α-N4Si3 in P31c, -2.25% biaxial strain in the (0001) plane / PBE / relative change in the (0001) interplanar spacing: 1.334 %
CdMgO6Sn2 in Cm, -3% uniaxial strain along [100] / PBE0 / calculated smallest direct gap: 3.483 eV
layered perovskite O4RuSr2 in I4/mmm / PBE / magnetic moment: 0.05 Bohr magnetons per atom
WMo in Cmme, at 6 GPa / vdW-DF-cx / lowest zone-center optical phonon frequency (negative if imaginary): 107.8 cm⁻¹
In3N8Sc2Y3 in Cm, +2% biaxial strain in the (010) plane / PET-OMAD-S (machine-learned potential) / volume per atom: 13.2 A^3/atom
BC2Ta in P63mc / PBEsol (remark: without LO-TO splitting) / highest Γ-point phonon frequency: 857 cm⁻¹
N2Rb in I4/mmm, -1.5% biaxial strain in the (100) plane / PBEsol / electronic density of states near the Fermi level (within about 0.2 eV): 0.614 states/eV per atom / average band velocity magnitude at EF: 3.535 10⁵ m/s / E_strain: 1.579 meV atom⁻¹ / average in-plane stress (tensile positive): -0.791 GPa
AlIn in R-3m / PBEsol (remark: doubtful) / total-energy difference E − E_P4/mmm: 16.77 meV atom⁻¹
HfTiO4 in I-4m2, +2.4% biaxial strain in the (001) plane / PBEsol / lowest zone-center optical phonon frequency (negative if imaginary): -197.4 cm⁻¹
InLu2N4Sc in R3m / PBEsol / me*: 0.37 mₑ
As4S3Se3, two-dimensional crystal, +1% uniaxial strain along a shortest lattice vector / PET-OMAD-S (machine-learned potential) (remark: doubtful: it relaxed to a cell whose proportions differ from the given one's by over 8%) / E_strain: 0.138 meV atom⁻¹ / 2D uniaxial stress σ (positive in tension): 0.091 N/m
BiGaIn2O6 in R3 / HSE06 / calculated band gap: 3.14 eV
Ga2In2P3Sb in Amm2, +3% biaxial strain in the (010) plane, other dimensions held / PBEsol / mean NN distance: 2.509 Å / minimum first-shell coordination distance d_min of P: 2.432 Å / distance from phosphorus to the furthest atom in its first coordination sphere: 2.650 Å
AgCu3Pt2 in Pm / MACE-MPA-0 (machine-learned potential) (remark: without LO-TO splitting) / highest Γ-point phonon frequency: 213 cm⁻¹
NbNi3 in Pmmn / r2SCAN / distance from nickel to the furthest atom in its first coordination sphere: 2.686 Å
O6PbSrZr2 in Pmm2 / SevenNet-l3i5 (machine-learned potential) (remark: without LO-TO splitting) / highest Γ-point phonon frequency: 705 cm⁻¹
CN4Nb4Ti in C2/m / r2SCAN / formation energy per atom: -1.26 eV per atom
MnP4 in I4/mmm, started as I4/mmm / PBEsol (remark: not the ground state) / electronic density of states near the Fermi level (within about 0.2 eV): 0.506 states/eV per atom / spin polarisation near the Fermi level: -10.75 % / largest on-site spin moment: 1.648 Bohr magnetons
La2MnTiO6 in Fm-3m / PBEsol / magnetic moment: 0.10 Bohr magnetons per atom
moncheite (PtTe2) / rev-vdW-DF2 / bulk elastic modulus: 61 GPa
zinc-blende ZnS in F-43m, -1% biaxial strain in the (001) plane / PBEsol (remark: without LO-TO splitting) / highest Γ-point phonon frequency: 286 cm⁻¹ [experiment: unstrained ZnS (F-43m): highest zone-centre phonon = 277 cm⁻¹ (Raman scattering at room temperature)]
CuMgO2 in Ama2 / MACE-MPA-0 (machine-learned potential) / bulk elastic modulus: 110 GPa
α-NaFeO2-type InNaO2 in R-3m / PBE / formation energy per atom: -1.59 eV per atom
InLiO in P4/mmm, +3% biaxial strain in the (110) plane / PET-OMAD-S (machine-learned potential) / E_strain: 9.939 meV atom⁻¹ / average in-plane stress (tensile positive): 3.790 GPa
B2NP in R3m, +2% biaxial strain in the (0001) plane, other dimensions held / PBE / E_strain: 10.90 meV atom⁻¹ / average in-plane stress (tensile positive): 9.597 GPa
Na3GaO3 in C2/m / PBE / volume per atom: 14.2 A^3/atom
Al2I2Te, two-dimensional crystal / revPBE / electronic density of states near the Fermi level (within about 0.2 eV): 0.323 states/eV per atom
MoN2W in P-6m2, +5.4% shear strain between [11-20] and [0001] / PBEsol / electronic density of states near the Fermi level (within about 0.2 eV): 0.454 states/eV per atom
PbCl2-type BaCl2 / PBE+D3(BJ) / volume per atom: 29.0 A^3/atom [experiment: volume = 29.24 Å³/atom (diffraction)]
Co2MoP4V in P-6m2 / LDA / volume per atom: 12.4 A^3/atom
SiSn in P3m1, -1% biaxial strain in the (0001) plane / GFN1-xTB (tight binding) / volume per atom: 27.0 A^3/atom
AlAs4Ga3 in P3m1, +1% biaxial strain in the (0001) plane / PBEsol / calculated smallest direct gap: 0.536 eV [experiment: Ga0.75Al0.25As (alloy, F-43m): band gap = 1.81 eV (film, 300 K, direct, reflectivity)]